PET-OMAD-S (machine-learned potential) gives MgAgZn (I4mm) (remark: without LO-TO splitting) a maximum zone-center phonon frequency (no LO-TO splitting) of 255 cm⁻¹. In the lab, Ga3PO7 (R3m) shows a volume of 10.98 Å³/atom (293 K, diffraction). PBEsol gives Ga₃PO₇ (R3m) a mean atomic volume of 11.1 Å³/atom. HSE06 gives TiGe₂ (I4/mmm) an enthalpy of formation of -0.23 eV per atom. In experiments on unstrained Au (P63/mmc), the volume is 17.77 Å³/atom (diffraction). PBEsol predicts that 2H-Au (-1% uniaxial strain parallel to [112̄0]) has a mean atomic volume of 17.0 Å³/atom.